We ran r2SCAN-D4/SMD//B3LYP-D4 with no outer waters on the aqueous conversion of [CoCl3(H2O)3]⁻ (distorted octahedral, quartet) to [CoCl3(H2O)]⁻ (tetrahedral, quartet) (H₂O(l) used to balance the equation) (remark: not checked against measurements) and found that its ΔG° at 25 °C is -27.9 kJ mol⁻¹.

When the (111) surface of orthorhombic IrSi (iridium monosilicide) (Pnma) (outer planes as cut: Ir/Ir/Si/Ir at depths of 0.0/0.2/1.1/1.3 Å, axes: 5.6 × 3.3 × 6.3 Å) is calculated with rev-vdW-DF2 (remark: not checked against measurements), the work function φ is 5.13 eV. As measured, IrSi (Pnma) has a work function of 5.08 eV (photoemission in UHV).